## Sr$_{2}$RuNbO$_{6}$ [P4/mcc, no. 124]
hybrid DFT (HSE06) results
calculated band gap: 0.00 eV

## CuCdSi [Fmmm, no. 69]
DFT-PBEsol results
calculated band gap: 0.00 eV

## TaO$_{2}$F [P4/mmm, no. 123]
LDA (VWN) results
calculated band gap: 1.46 eV
experiment: TaO2F (perovskite-type with empty A site, Pm-3m): band gap 4.1 eV (powder, diffuse reflectance)

## HfWO$_{5}$ [Amm2, no. 38]
HSEsol results
remark: doubtful: the step to a band edge, which was taken from another method's bands, may not hold here
calculated band gap: 1.01 eV